compound; symmetry; case; observed; theory; remark; result
monoclinic KYbW₂O₈; -; -; -; r²SCAN+rVV10; the highest polar mode's; Γ-point TO mode frequency 929 cm^-1
rock-salt BaO; Fm-3m; on the r2SCAN structure; electronic permittivity = 3.83; r²SCAN with independent particles and G0W0's gap; -; high-frequency dielectric constant 3.55
Fe₂CoGa; F4̄3m; -; -; BEEF-vdW, with its ensemble's spread; -; ΔEf -0.1 eV atom⁻¹
Cs₂AgVS₄; Fddd; geometry optimized at the r²SCAN+rVV10 level; -; evGW0; -; calculated band gap 3.3 eV
rock-salt AgBr; Fm-3m; -; zone-centre TO phonon = 79.6 cm⁻¹ (rock-salt); PBE0; -; Γ-point TO mode frequency 68.7 cm^-1
Bi4Ge3O12; I-43d; -; a = 10.527 Å (eulytite type); r²SCANh; -; cell parameter a 10.527 Å
AgNbO3; Pbcm; on the r2SCAN structure; band gap = 2.8 eV (polycrystal, UV-vis absorption); evGW0; -; calculated band gap 3.7 eV
spherocobaltite (CoCO₃); -; -; -; rVV10; -; calculated band gap 0.6 eV